Calculated properties

Ni3ZnO7 [R-3], -1% biaxial strain in the (0001) plane by DFT (PBEsol) → average volume per atom 9.9 Å³/atom
ruthenium tetroxide [C2/c] by HSE06+D3 → average volume per atom 16.4 Å³/atom
molybdenum diphosphide [Cmc2_1], +1.5% uniaxial strain along [100] by DFT (PBEsol) → average volume per atom 14.5 Å³/atom
ordered LaAs0.5Sb0.375P0.125 [I4/mmm] by SOGGA → average volume per atom 29.8 Å³/atom
PbNiBiF [P4/nmm] by PET-OMAD-S (machine-learned potential) → average volume per atom 20.1 Å³/atom
RhCu3 [I4/mmm] by DFT (PBEsol) → average volume per atom 12.1 Å³/atom
Y2NbCu6 [P6/mmm] by r2SCAN meta-GGA → average volume per atom 16.0 Å³/atom
Pb2AuCuS2F2 [P-4m2] by SevenNet-0 (machine-learned potential) → average volume per atom 18.3 Å³/atom
chlorine [Cmce], +1.5% uniaxial strain along [100] by r2SCAN+D3(BJ) → average volume per atom 26.2 Å³/atom; vs experimental value: unstrained Cl (Cmce): volume 27.89 Å³/atom (55 K, diffraction)
ordered Cs0.75Rb0.25I [Im-3m] by DFT-LDA → average volume per atom 41.8 Å³/atom
LaLuSi2 [Amm2] by r2SCAN meta-GGA → average volume per atom 23.1 Å³/atom
CsRbLa2O4 [P-6m2] by LAK → average volume per atom 21.0 Å³/atom